Computed values

According to optPBE-vdW, the (010) surface of Fe2P2O7 (C2/m) (4.0 Å film) has an electron affinity of 4.58 eV.

According to optB86b-vdW+U+SOC, a sheet of UO2Br has an electron affinity of 5.56 eV.

According to DFT-HSE06, TaB2(100) surface (I4_1/amd, No. 141) (6.4 Å slab) has a density of states within about 0.2 eV of the Fermi level of 0.114 states/eV per atom.

According to r²SCAN+D3(BJ), a neutral gallium antisite on the sulfur site (Ga_{S}) (site 2 of 4) in Al3Ga5Se4S4 (P3m1, No. 156) (cell size N_atoms = 48) has a mean outward shift of the defect site's first shell of neighbours of 0.211 Å and a largest shift of a host atom of 0.268 Å.

According to r²SCANh, a thallium-for-indium substitution (Tl_{In}) in InAg2MgF7 weberite (on 1 of 4 sublattice sites) has a calculated widest gap near the Fermi level of 2.539 eV and a calculated gap between filled and empty levels of 2.539 eV.

According to SOGGA, AgF3(001) surface (Pnma, No. 62) (8.4 Å slab) has a calculated band gap of 0.00 eV.

According to DFT (LDA), a phosphorus-for-oxygen substitution (P_{O}) in gahnite (Al2ZnO4) (on 1 of 16 sublattice sites) (remark: doubtful: it includes the strain energy of another functional's geometry) has a substitution energy of 8.87 eV.

At the DFT-HSE06 level, a strontium-for-lanthanum substitution (Sr_{La}) in AgLaMg2 (F-43m, No. 216) (on 1 of 8 sublattice sites) shows a density of states within about 0.4 eV of the Fermi level of 0.543 states/eV per atom.

At the DFT-r2SCAN level, a neutral germanium antisite on the selenium site (Ge_{Se}) (3-fold site) in Pd4GeSe8 (I-4m2, No. 119) (cell size N_atoms = 26) shows a mean outward shift of the defect site's first shell of neighbours of 0.007 Å and a largest shift of a host atom of 0.348 Å.

At the HISS level, a lead-for-arsenic substitution (Pb_{As}) in Bi2AuAs (R3m, No. 160) (on 1 of 7 sublattice sites) shows a density of states within about 0.4 eV of the Fermi level of 0.372 states/eV per atom.

At the PET-OMat-S (machine-learned potential) level, a neutral La-on-Y antisite in La5Y3Sb8 (R-3m) (32-atom cell, from the pure elements) shows a formation energy of -0.17 eV.

According to MS1, a cadmium-for-indium substitution (Cd_{In}) in pyrochlore In2Si2O7 (on 1 of 8 sublattice sites) has a net spin moment of the cell of 1 μB and a largest spin moment on one atom of 0.106 μB.

According to MACE-MPA-0 (machine-learned potential), Be2MgN2 (P-3m1, No. 164) has a formation energy of -1.10 eV per atom.

According to BEEF-vdW, the (101) surface of Ir2NiO6 (P42/mnm) (8.0 Å film) (remark: doubtful: it includes the strain energy of another functional's geometry) has a surface energy of 1.91 J/m².

According to DFT-r2SCAN, the (100) surface of YNiGe3 (Cmmm) (8.1 Å film) has a density of states within about 0.2 eV of the Fermi level of 0.467 states/eV per atom.

At the DFT-PBEsol level, CuTiHf(001) surface (P4/nmm, No. 129) (10.6 Å slab) shows a surface energy of 2.61 J/m².

According to DFT (LDA), a neutral sulfur antisite on the tellurium site (S_{Te}) (site 2 of 2) in Mo3WS4Te4 (P-6m2, No. 187) (pure-element reservoirs, 48-atom supercell) (remark: doubtful: it includes the strain energy of another functional's geometry) has a formation energy of -1.29 eV.

At the MACE-MPA-0 (machine-learned potential) level, NiGe2 (Fm-3m, No. 225) shows a volume of 16.1 Å³ per atom.

At the r²SCAN+SOC level, a gold-for-zinc substitution (Au_{Zn}) in ZnPd4Y2Si3 (P-4m2, No. 115) (on 1 of 4 sublattice sites) shows a density of states within about 0.4 eV of the Fermi level of 0.515 states/eV per atom.

According to r²SCAN+rVV10, a sheet of VMn3Te8 (R-3m) (2 layers) has a cleavage energy of 0.42 J/m².

At the r²SCAN+D3(BJ)+SOC level, SrPdAuGa2 (Cmme) shows a density of states within about 0.4 eV of the Fermi level of 0.461 states/eV per atom.

According to DFT (LDA), Ru3Ti5 (P4/mmm, No. 123) has a density of states within about 0.2 eV of the Fermi level of 0.722 states/eV per atom.

Experimentally, WMnO4 (wolframite, monoclinic P2/c) has an ordered moment of 4.5 μB (for Mn, 9 K, neutron diffraction). At the DFT-r2SCAN level, WMnO4 (P-1, No. 2) shows a density of states within about 0.4 eV of the Fermi level of 0.176 states/eV per atom and a largest spin moment on one atom of 4.149 μB.

At the DFT-PBEsol level, an yttrium-for-niobium substitution (Y_{Nb}) in A15 PtNb3 (Pm-3n, No. 223) (on 1 of 24 sublattice sites) shows a substitution energy of 0.69 eV.

At the DFT-r2SCAN level, the (100) surface of MgYSc (P4/nmm) (8.4 Å film) shows a density of states within about 0.2 eV of the Fermi level of 1.275 states/eV per atom.

According to DFT-PBEsol, Fe3CrNb2(10-10) surface (P6_3/mmc, No. 194) (4.2 Å slab) has a mean distance to the nearest neighbour of 2.456 Å, a distance between the film's outermost nuclei of 2.739 Å and a shortest distance between two atoms of 2.326 Å.

According to rMS-RPBEl, PdRuCr6 (Pm-3, No. 200) has a density of states within about 0.4 eV of the Fermi level of 1.253 states/eV per atom.

At the DFT (LDA) level, an ultrathin sheet of MoWS3Se (remark: doubtful) shows an electron affinity of 4.14 eV.

At the DFT-PBEsol level, Zn3CdSTe3 (Amm2, No. 38) shows a formation energy of -0.46 eV per atom.

According to optPBE-vdW, Pt2RhMg3(10-10) surface (P-3m1, No. 164) (11.4 Å slab) has a calculated band gap of 0.00 eV.

At the DFT-PBEsol level, ZrHfN (P3m1, No. 156) (remark: without LO-TO splitting) shows a highest zone-center phonon frequency of 514 cm⁻¹.

At the DFT-PBEsol level, In2Rh4LaCa (P-6m2, No. 187) shows a formation energy of -0.44 eV per atom.